DFT results

## hexagonal Ru1 Tm9 V4 (P63/mmc)
GGA-PBE results
cell volume per atom: 24.0 A^3/atom

## trigonal Al1 N2 Sc1 (P3m1)
GGA-PBE results
mass per unit volume: 3.304 g/cm^3
average nearest-neighbour interatomic distance: 1.953 angstrom
a: 3.341 angstrom
lattice parameter c: 5.198 angstrom
average of the 4 shortest interatomic distances from the Sc site: 2.065 angstrom

## trigonal Hg3 S8 Zn5 (P3m1)
GLLB-SC results
orientationally averaged effective hole mass (harmonic average): 0.463 m_e

## Pb6C5Ge (P31m)
r2SCAN+D3(BJ) results
DOS within ~0.4 eV of EF: 0.057 states/eV per atom

## monoclinic Ge3 N8 Si3 (Cc), -1.2% biaxial strain in the (001) plane
LDA results
electron effective mass m*: 0.47 m_e

## tetragonal O6 Sn2 Ti1 Zr1 (P4/mmm)
HSE results
calculated energy band gap: 2.50 eV

## CuAu-ordered Ga2AsSb (P-4m2)
LDA results
E_form: -0.20 eV atom⁻¹

## tetragonal La2 S2 Te1 (I4/mmm), at 6 GPa
GW (G₀W₀@PBE) results
calculated minimum direct band gap: 1.395 eV

## rhombohedral Na1 O3 P1 (R-3c), +1.5% biaxial strain in the (0001) plane
r²SCAN results
cell volume per atom: 13.5 A^3/atom
expt.: unstrained Na1 O3 P1 (P21/c): volume 13.00 Å³/atom (diffraction)

## SbAs (R3m)
MACE-MPA-0 (machine-learned potential) results
remark: doubtful: it relaxed to a cell whose proportions differ from the given one's by over 8%; without LO-TO splitting
ω_max(Γ): 205 1/cm

## orthorhombic Br5 Cs2 I1 Pb2 (Cmmm), +0.8% biaxial strain in the (010) plane
PET-OMat-S (machine-learned potential) results
E(ε) − E(0): 0.762 meV per atom
average in-plane stress (tensile positive): 0.334 GPa

## tetragonal Bi2 Co2 Ti1 Zr1 (P-4m2), on the lattice of ZrTiCo2Sb2
r²SCAN results
remark: doubtful
average high-frequency dielectric constant: 18.80
long-wavelength refractive index n∞ averaged over polarisation directions: 4.336